DFT results

1. VSi2 (Fm-3m): r²SCAN volume 15.5 Å³/atom; vs lab value: VSi2 (P6422): volume = 12.82 Å³/atom (diffraction)